formula, space group, case, method, remark, result, measured
ordered Hf0.5Ti0.5Si2, F222, -, GGA-PBE, -, average volume per atom 15.3 A^3/atom, -
molybdenum diboride (MoB2), P6/mmm, on the lattice of VB2, optB86b-vdW, -, resistivity–mean free path product in the basal plane 5.353 10⁻¹⁶ Ω m²; ρλ along the c-axis 4.132 10⁻¹⁶ Ω m², -
cubic dirubidium telluride, -, -1% uniaxial strain along [001], PET-OMAD-S (machine-learned potential), -, average volume per atom 49.7 A^3/atom, -
ordered Mg0.5Zn0.5O, P4/mmm, -, PET-MAD-S 1.6+D3(BJ) (machine-learned potential), -, "directionally averaged lattice thermal conductivity κ_L at 300 K 19.65 W/(m K); κ_L (⊥ c, 300 K) 21.11 W/(m K); lattice contribution to the c-axis thermal conductivity at 300 K 16.71 W/(m K); orientation-averaged phonon thermal conductivity at 300 K for isotopically pure material 20.30 W/(m K)", -
Si2N2O, Cmc21, at 4 GPa, LDA, -, average volume per atom 11.3 A^3/atom, Si2N2O (Cmc21) at ambient pressure: volume 11.70 Å³/atom (diffraction)
nickeline (NiAs), P63/mmc, -, LDA, -, N(E) within ~0.2 eV of E_F 0.538 states/eV per atom; mean carrier speed at the Fermi energy 5.922 10⁵ m/s, -
C, R-3m, -3% biaxial strain in the (0001) plane, rev-vdW-DF2, -, (0001) out-of-plane strain -0.787 %, -
Ti2AlCu, P4mm, on the lattice of Ti2RuCu, GGA-PBE, "doubtful: the average over energy may be far from the value at the Fermi level itself, and can even change the other way", N(E) within ~0.2 eV of E_F 1.000 states/eV per atom, -